* Zr3Bi2 (R-3m), on the lattice of Ti3Bi2: PET-OMat-S (machine-learned potential) (remark: without LO-TO splitting) highest zone-center phonon 279 cm⁻¹
* V6PtIn (Pm-3): GGA-PBEsol density of states within about 0.2 eV of the Fermi level 1.429 states/eV per atom, shear modulus (Hill average) 86.00 GPa, Young's modulus (Hill average) 225.8 GPa, elastic constant C11 354.8 GPa, elastic constant C12 123.7 GPa, elastic constant C44 70.47 GPa
* GaSb (gallium antimonide) (P42/mnm): MS2 (remark: doubtful: it includes the strain energy of another functional's geometry) energy relative to the zinc blende structure 81.65 meV/atom
* CrRh4 (I4/m), +1% uniaxial strain along [100]: r²SCAN (remark: without LO-TO splitting) highest zone-center phonon 218 cm⁻¹
* Bi2Te2O7 (C2/m): MACE-MPA-0 (machine-learned potential) volume 17.5 Å³ per atom
* SnZnSeTe (Pm): GGA-PBEsol lattice constant a 4.265 Å, lattice constant b 4.192 Å, lattice constant c 6.348 Å, density 5.775 g/cm³, mean distance to the nearest neighbour 2.554 Å, β of the conventional cell 98.18 °
* CuHg2GaS4 (I-42m): BLYP volume 24.6 Å³ per atom
* B4PAs2Sb (Pmm2): GFN1-xTB (tight binding) volume 13.5 Å³ per atom
* ordered Ta0.5Nb0.5W (Immm): HSE density of states within about 0.4 eV of the Fermi level 0.649 states/eV per atom, highest zone-centre vibration of the computed cell 260.8 cm⁻¹
* Rb2NaLiSe2 (P-4m2): G0W0+BSE refractive index at 589 nm with excitons 2.093
* C2BrNO (P-1), at 1.5 GPa: HSE06+D3 lattice constant b 6.780 Å, lattice constant c 7.306 Å, density 2.554 g/cm³, mean distance to the nearest neighbour 1.315 Å, shortest distance from O to its first shell of neighbours 1.192 Å, longest distance from O to its first shell of neighbours 1.192 Å
* Ta2Se (P4/nmm): LDA volume 18.0 Å³ per atom; vs experiment: volume 18.67 Å³/atom (diffraction)
* Mo2PdTe3Se3 (R3): rVV10 (remark: doubtful) density of states within about 0.2 eV of the Fermi level 0.729 states/eV per atom, spin polarisation near the Fermi level 0.52 %, largest spin moment on one atom 1.286 μB
* LaAuZn2Ge (I4mm): WC density of states within about 0.2 eV of the Fermi level 0.416 states/eV per atom
* TiRh4Pt (F-43m): HSE density of states within about 0.2 eV of the Fermi level 0.816 states/eV per atom
* LaCu4Pd (F-43m): PET-MAD-S 1.6 (machine-learned potential) longitudinal speed of sound in a polycrystal 3.964 km/s, transverse speed of sound in a polycrystal 1.976 km/s, elastic Debye temperature 266.1 K
* Rb2TeSOF4 (Cm): GGA-PBEsol volume 20.1 Å³ per atom
* HfAlS (P4/nmm), on the lattice of HfGaS: WC density of states within about 0.2 eV of the Fermi level 0.344 states/eV per atom
* Mg5S4Te (R3m): HSE volume 24.6 Å³ per atom
* Cs2TlVSe4 (I-42m), -1.5% uniaxial strain along [110]: r²SCAN calculated band gap 1.85 eV
* Zn3SeTe2 (I-4m2): PET-MAD-S 1.6+D3(BJ) (machine-learned potential) (remark: without LO-TO splitting) highest zone-center phonon 208 cm⁻¹
* Y2ScZn (P4mm): OFR2 volume 25.1 Å³ per atom
* IrSbP (P21/c): r²SCAN (remark: doubtful) static dielectric constant 24.6
* Ag3BiS2Te2 (C2): r²SCAN density of states within about 0.2 eV of the Fermi level 0.530 states/eV per atom